When monoclinic magnesium lanthanum nickel silicide (MgLaNi<sub>2</sub>Si<sub>2</sub>) (#12) is calculated with HSE06 hybrid DFT, the density of states N(E) averaged over approximately E<sub>F</sub> ± 0.4 eV is 0.465 states/eV per atom.
We ran DFT-LDA on a neutral Cs-site vacancy (10-fold site) in rhombohedral ordered Cs<sub>2</sub>S<sub>0.5</sub>Se<sub>0.5</sub> (#166) (24-atom supercell, referenced to the pure elements) (remark: doubtful: it includes the strain energy of another functional's geometry) and found that its formation energy is 2.68 eV.
When vanadium-site Cr in orthorhombic titanium vanadium silicide (TiV<sub>2</sub>Si<sub>6</sub>) (#21) (on 1 of 8 sublattice sites) is calculated with r2SCAN meta-GGA, the density of states N(E) averaged over approximately E<sub>F</sub> ± 0.4 eV is 0.363 states/eV per atom.
We ran mBEEF on tetragonal gadolinium manganese silicide (GdMn<sub>2</sub>Si<sub>2</sub>) (#139) and found that its magnetization M is 2.27 μB/atom. As measured, it has a saturation moment per atom of 0.9 μB (tetragonal ThCr2Si2-type, 5 K, vibrating sample magnetometry).
We ran GW (G₀W₀@r2SCAN) on neutral Mn on the Li site in triclinic LiMnPO<sub>5</sub> (#2) (32-atom supercell) and found that its theoretical largest gap near E<sub>F</sub> is 1.935 eV and its theoretical HOMO-LUMO gap is 1.935 eV.
We ran DFT-LDA on a neutral F-site vacancy (site 1 of 3) in monoclinic scandium manganese fluoride (ScMnF<sub>5</sub>) (#15) (28-atom supercell, referenced to the pure elements) (remark: doubtful: it includes the strain energy of another functional's geometry) and found that its formation energy is 6.65 eV.
When Cu-site Hg in stannite copper cobalt tin selenide (on 1 of 8 sublattice sites) is calculated with SCAN+rVV10 (remark: doubtful: it includes the strain energy of another functional's geometry), the substitutional energy is 0.69 eV.
When Nb-site Lu in A15 Nb<sub>3</sub>Au (on 1 of 24 sublattice sites) is calculated with r2SCAN+SOC, the density of states N(E) averaged over approximately E<sub>F</sub> ± 0.4 eV is 1.063 states/eV per atom.
When monoclinic ordered AgAlSe<sub>1.5</sub>Te<sub>0.5</sub> (#5) is calculated with DFT (PBEsol), the Voigt–Reuss–Hill shear modulus is 17.85 GPa, the polycrystalline Young's modulus (Hill) is 48.58 GPa and the Hill-averaged Poisson ratio is 0.360.
When an orthorhombic ordered Cd<sub>0.5</sub>Zn<sub>0.5</sub>S(010) slab (#26) (6.9 Å thick film) is calculated with r2SCAN+D3(BJ), the theoretical lowest direct bandgap is 2.435 eV.
We ran HSE06 hybrid DFT on a tetragonal intermetallic MgHfZrPd(110) slab (#99) (9.2 Å thick film) and found that its theoretical energy band gap is 0.00 eV.
We ran r2SCAN meta-GGA on Na-site Cd in hexagonal sodium silver fluoride (NaAgF<sub>2</sub>) (#194) (on 1 of 8 sublattice sites) and found that its a is 3.249 Å, its unit-cell edge length c is 11.78 Å and its ΔV/V (per-atom volumes) is 2.519 %.